First-principles data

Compound, Symmetry, System, experimental value, Functional, ΔH_f [eV per atom]
ZrAl26B54, P6/mmm, -, -, r2SCAN meta-GGA, -0.07
Mn7Ge4, "Cm, no. 8", -, -, r2SCAN meta-GGA, -0.12
quartz (SiO2), "P3221, no. 154", -, "formation enthalpy -910.6 kJ/mol (298.15 K, CODATA key value)", r2SCAN+rVV10, -3.06
TlAgZn2Se4, "I-42m, no. 121", -, -, r2SCANh, -0.57
Re7MnB16, P-6m2, -, -, r2SCAN meta-GGA, -0.43
Li2CuCl4, "Imma, no. 74", -, -, r2SCAN+rVV10, -1.47
NbSe2S2, "C2/m, no. 12", -, -, r2SCAN meta-GGA, -0.68
sphene (CaTiSiO5), "C2/c, no. 15", -, CaTiSiO5 (P21/c): formation enthalpy -2603.3 kJ/mol (298 K), r2SCAN meta-GGA, -3.32
Ra2CeRuO6, "Fm-3m, no. 225", -, -, r2SCAN meta-GGA, -2.69
Ba2AuO3, "C2/m, no. 12", -, -, r2SCAN+rVV10, -2.13
CoNiPt, "P2/m, no. 10", -, -, r2SCAN meta-GGA, -0.08
HoB4, "P4/mbm, no. 127", -, -, r2SCAN meta-GGA, -0.67
L12 TaCo3, "Pm-3m, no. 221", -, -, r2SCAN meta-GGA, -0.07
NaSnOF3, "P21/c, no. 14", -, -, HSE06 hybrid DFT, -2.46
SrHgCd2GeS6, Cc, -, -, HSE06 hybrid DFT, -0.86
FeTi2O6, "P42/mnm, no. 136", -, -, r2SCAN+U, -2.58
Mn5Pt6Sb5, I-4, -, -, r2SCAN meta-GGA, -0.52
Ba4MnCu4Al, "P2/m, no. 10", -, -, r2SCAN+rVV10, -0.06
Y3Ta12NbO36, "P1, no. 1", non-spin-polarized, -, r2SCANh, -3.21
Zn2AlAsSe2, "C222, no. 21", -, -, r2SCAN meta-GGA, -0.75
LaZr2CN2, "P-3m1, no. 164", -, -, r2SCAN meta-GGA, -1.50
Hf5Ge3B, "P63/mcm, no. 193", -, -, DFT (PBEsol), -0.81
Ta3V2BeSi3, "Pnma, no. 62", -, -, r2SCAN meta-GGA, -0.51
ZnI2, P1, -, "ZnI2 (I41/acd): formation enthalpy -49.72 kcal/mol, or -0.7187 eV/atom (298 K)", r2SCAN+rVV10, -0.64